With PBE+D3(BJ), we obtain for hexagonal WS$_2$ (#194) (+4.5% equibiaxial strain in (0001), other strain components zero) a calculated smallest direct gap of 1.338 eV. In the lab, unstrained WS2 (P63/mmc) shows a smallest direct gap of 2.0 eV (300 K, A exciton transition energy, exciton binding not added).

With DFT (r2SCAN), we obtain for monoclinic Ti$_4$FeS$_8$ (#12) (at 2.5 GPa) a longest distance from Ti to its first shell of neighbours of 2.448 Å and a change in volume of -2.864 %.

With HSE06@PBE, we obtain for an ultrathin sheet of MoS$_2$ (isotropic in-plane strain of -1.6%) a calculated band gap of 2.4 eV.

With DFT (LDA), we obtain for SrSnO3 (Pm-3m) (on the lattice of SrTiO3) a bulk modulus of 307 GPa.

Calculations on Ba2LaAg5O6 (C2/m) with DFT (PBEsol) yield a density of 7.469 g/cm³, a mean distance to the nearest neighbour of 2.296 Å, a lattice constant a of 12.66 Å, a lattice constant b of 3.655 Å, a lattice constant c of 10.39 Å and a β of the conventional cell of 104.1 °.

With DFT (PBE), we obtain for hexagonal GeZrN$_2$ (#187) (remark: doubtful) a density of states within about 0.2 eV of the Fermi level of 0.262 states/eV per atom and a mean Fermi velocity of 2.562 10⁵ m/s.

With MACE-MPA-0 (machine-learned potential), we obtain for SiGe7 (P-43m) (+2% biaxial strain in the (110) plane) a lowest optical phonon at the zone centre (negative if imaginary) of 80.31 cm⁻¹.

With DFT (PBEsol), we obtain for orthorhombic Mo$_2$C (biaxial ε$_∥$ = +3%, (001) plane) a volume of 13 Å³/atom.

With DFT (PBEsol), we obtain for rhombohedral Nb$_3$Mo$_3$Al$_2$ (#155) (biaxial ε$_∥$ = +2%, (0001) plane) a strain normal to the (0001) plane of -1.869 %.

Calculations on 3C-SiC (biaxial ε$_∥$ = +0.5%, (001) plane) with PBEsol+D3 (remark: without LO-TO splitting) yield a highest zone-center phonon frequency of 808 cm-1. Experimentally, unstrained SiC (3C (zinc blende), F-43m) has a highest zone-centre phonon of 797.5 cm⁻¹ (292 K, FTIR reflectance).

Calculations on cubic Mo$_3$Al (#225) with EAM (force field) yield a longitudinal speed of sound in a polycrystal of 5.818 km/s, a transverse speed of sound in a polycrystal of 3.057 km/s and an elastic Debye temperature of 401.8 K.

With DFT (r2SCAN), we obtain for orthorhombic TiTaSiGe (#25) (+2% uniaxial strain parallel to [010]) a lattice constant a of 3.471 Å, a lattice constant b of 7.781 Å, a lattice constant c of 4.722 Å, a density of 8.582 g/cm³, a mean distance to the nearest neighbour of 2.605 Å and a shortest distance from Si to its first shell of neighbours of 2.579 Å.